With HSE, we obtain for CdTh(AsO4)2 in #119 a calculated bandgap energy of 5.14 eV.

Calculations on AgZn2AlSe4 in I-42m with r2SCAN+rVV10 yield a calculated bandgap energy of 1.67 eV.

With GGA-PBE, we obtain for AcTe in #225 a calculated bandgap energy of 0.00 eV.

With HSE, we obtain for elpasolite Cs2NaBiCl6 a calculated bandgap energy of 4.69 eV. As measured, Cs2NaBiCl6 (Fm-3m) has an optical gap of 3.42 eV (UV-vis absorption).

Calculations on Ta2VB6 in #166 with r²SCAN yield a calculated bandgap energy of 0.00 eV.

With HSE, we obtain for Li2BaTiS4 in #121 a calculated bandgap energy of 3.15 eV.

With r²SCAN, we obtain for cristobalite-type BPO4 a calculated bandgap energy of 8.26 eV.

With HSE, we obtain for CsAlSiO4 in P63 a calculated bandgap energy of 6.48 eV.

With HSE, we obtain for GeSi10N12 in I-43m a calculated bandgap energy of 5.19 eV.

Calculations on Y2Ru2Al in #65 with r²SCAN yield a calculated bandgap energy of 0.00 eV.

With r²SCAN, we obtain for MoP2 in #12 a calculated bandgap energy of 0.00 eV. Experiment gives MoP2 (orthorhombic Cmc21) a band gap of 0 eV (metallic, no gap).

With DD-r2SCANH with spin-orbit coupling, we obtain for KCuSe in #194 a calculated bandgap energy of 1.57 eV.

With HSE, we obtain for CsYBe4N4 in #125 a calculated bandgap energy of 2.37 eV.

With r2SCAN+rVV10, we obtain for InAs4O6I in #191 a calculated bandgap energy of 3.00 eV.

Calculations on TmAlO3 in #194 with GGA-PBEsol (remark: 4f levels left out) yield a calculated bandgap energy of 3.64 eV.

With HSE, we obtain for Cs2IBr in P4/mmm a calculated bandgap energy of 4.92 eV.

Calculations on rhombohedral PbZrO3 in #161 with HSE yield a calculated bandgap energy of 4.13 eV.

Calculations on HfNF in #69 with HSE yield a calculated bandgap energy of 2.98 eV.

Calculations on B4 MgSe with HSE yield a calculated bandgap energy of 3.64 eV. When MgSe (zinc blende, F-43m) is measured, the band gap is 4.05 eV (300 K).

Calculations on CsTi2Se4 in #166 with GGA-PBE yield a calculated bandgap energy of 0.00 eV.

With r2SCAN+rVV10, we obtain for MnGeTe2 in #123 a calculated bandgap energy of 0.06 eV.

Calculations on Tl3CdCl5 in #140 with HSE yield a calculated bandgap energy of 3.51 eV.

Calculations on Na2SiS3 in #36 with HSE yield a calculated bandgap energy of 4.19 eV.

Calculations on PbHfO4 in Pc with HSE yield a calculated bandgap energy of 2.72 eV.

Calculations on ZrMoRu2P2 in #31 with GGA-PBEsol yield a calculated bandgap energy of 0.00 eV.

Calculations on LiGaGeO4 in #91 with HSE yield a calculated bandgap energy of 4.84 eV.

With r²SCAN, we obtain for Sc2Ti2O7 in #227 a calculated bandgap energy of 2.80 eV.

With evGW0, we obtain for KMg2InCl6 in P4/mmm a calculated bandgap energy of 6.87 eV.

With DD-r2SCANH with spin-orbit coupling, we obtain for CsBr2F in #123 a calculated bandgap energy of 4.36 eV.

With HSE, we obtain for K2Hg(SeO3)2 in #166 a calculated bandgap energy of 3.66 eV.

With r2SCAN+rVV10, we obtain for YHSe in #129 (no spin) a calculated bandgap energy of 0.39 eV.

Calculations on LiBaAl4O6N in P63mc with HSE yield a calculated bandgap energy of 6.53 eV.